{"formula": "orthorhombic Ge2N2O", "sg": "Cmc21", "xc": "SevenNet-0 (machine-learned potential)", "cell volume per atom [Å³/atom]": 14.3, "observed": "volume = 13.68 Å³/atom (diffraction)"}